First-principles data

| crystal | symmetry | case | functional | remark | result | expt. |
|---|---|---|---|---|---|---|
| rhombohedral PdSnF6 | R-3m, #166 | - | PBEsol | - | lowest optical phonon at the zone centre (negative if imaginary) -80.87 cm⁻¹ | - |
| WC-type zirconium monotelluride | - | ε_[11-20] = -0.75%, uniaxial | HSE06 | - | lowest optical phonon at the zone centre (negative if imaginary) 208.5 cm⁻¹ | - |
| PbCdSn2Se4 | P2/m | +1.5% uniaxial strain along [100], other dimensions held | PBEsol | - | lowest optical phonon at the zone centre (negative if imaginary) 31.27 cm⁻¹ | - |
| Ga4PBi2Sb | R3m | - | PET-OMAD-S (machine-learned potential) | - | lowest optical phonon at the zone centre (negative if imaginary) 25.28 cm⁻¹ | - |
| cubic Ba3GeO5 | P-43m, #215 | - | HSE06 | - | lowest optical phonon at the zone centre (negative if imaginary) 59.96 cm⁻¹ | - |
| HgCd4SeTe4 | R3m | +1.5% biaxial strain in the (0001) plane | SevenNet-l3i5 (machine-learned potential) | - | lowest optical phonon at the zone centre (negative if imaginary) 18.44 cm⁻¹ | - |
| tetragonal MgCu4P2 | P42/mnm, #136 | - | r2SCAN | - | lowest optical phonon at the zone centre (negative if imaginary) 77.65 cm⁻¹ | - |
| monoclinic Ba4ZnCuO6 | C2/m, #12 | - | PBEsol | - | lowest optical phonon at the zone centre (negative if imaginary) 72.11 cm⁻¹ | - |
| trigonal TiWSe2Te2 | P3m1, #156 | - | r2SCAN+rVV10 | - | lowest optical phonon at the zone centre (negative if imaginary) 20.84 cm⁻¹ | - |
| rhombohedral W2NiAl3 | R-3m, #166 | ε_[0001] = -1.5%, uniaxial | EAM (force field) | doubtful: it relaxed to a cell whose proportions differ from the given one's by over 8% | lowest optical phonon at the zone centre (negative if imaginary) 62.60 cm⁻¹ | - |
| NaZnSb | P63/mmc | - | r2SCAN | - | lowest optical phonon at the zone centre (negative if imaginary) 28.75 cm⁻¹; mean lattice thermal conductivity at 300 K 1.522 W/(m K); lattice thermal conductivity across the c axis at 300 K 2.068 W/(m K); mean lattice thermal conductivity at 300 K with a single isotope of each element 1.536 W/(m K) | NaZnSb (P4/nmm): thermal conductivity = 1.5 W/(m K) (polycrystal, 100% dense, 295 K, less the electrons' part, total less Wiedemann-Franz part) |
| SrZrPbO5 | P-1 | on the lattice of CaZrPbO5 | r2SCAN | - | lowest optical phonon at the zone centre (negative if imaginary) -37.09 cm⁻¹; mean electronic relative permittivity 4.772; long-wavelength refractive index (mean over directions) 2.184 | - |
| cubic indium phosphate | F-43m, #216 | - | vdW-DF2 | - | lowest optical phonon at the zone centre (negative if imaginary) -143.7 cm⁻¹ | - |
| trigonal Mg5ZnO6 | P-3m1, #164 | - | PBEsol | - | lowest optical phonon at the zone centre (negative if imaginary) 102.4 cm⁻¹; mean lattice thermal conductivity at 300 K 14.31 W/(m K); lattice thermal conductivity across the c axis at 300 K 17.33 W/(m K); lattice thermal conductivity along the c axis at 300 K 8.269 W/(m K); mean lattice thermal conductivity at 300 K with a single isotope of each element 15.10 W/(m K) | - |
| Nb4B2SnTe | P-6m2 | +2.4% uniaxial strain along [11-20], other dimensions held | PBEsol | - | lowest optical phonon at the zone centre (negative if imaginary) 85.27 cm⁻¹ | - |
| tetragonal IrCu8 | I4/mmm, #139 | - | PBEsol | - | lowest optical phonon at the zone centre (negative if imaginary) 126.4 cm⁻¹ | - |
| Na7TaO6 | R3 | - | MACE-MPA-0+D3(BJ) (machine-learned potential) | - | lowest optical phonon at the zone centre (negative if imaginary) 84.11 cm⁻¹ | - |
| orthorhombic Cu2ZnSiS2Se2 | Fmm2, #42 | - | r2SCAN | - | lowest optical phonon at the zone centre (negative if imaginary) 72.17 cm⁻¹ | - |
| rhombohedral Zr2InN | R-3m, #166 | - | LDA | - | lowest optical phonon at the zone centre (negative if imaginary) 92.53 cm⁻¹ | - |
| trigonal LiRuF6 | P312, #149 | - | HSE06 | - | lowest optical phonon at the zone centre (negative if imaginary) 119.6 cm⁻¹ | - |
| CsEuS2 | P63/mmc | - | PBEsol | - | lowest optical phonon at the zone centre (negative if imaginary) 36.52 cm⁻¹ | - |
| trigonal Cu2Co | P-3m1, #164 | - | EAM (force field) | - | lowest optical phonon at the zone centre (negative if imaginary) 93.31 cm⁻¹ | - |
| ScFe2In | Fm-3m | - | LDA | doubtful | lowest optical phonon at the zone centre (negative if imaginary) 159.5 cm⁻¹ | - |
| cubic MgScCu4 | F-43m, #216 | ε_[111] = +1%, uniaxial | SevenNet-l3i5 (machine-learned potential) | - | lowest optical phonon at the zone centre (negative if imaginary) 89.90 cm⁻¹ | - |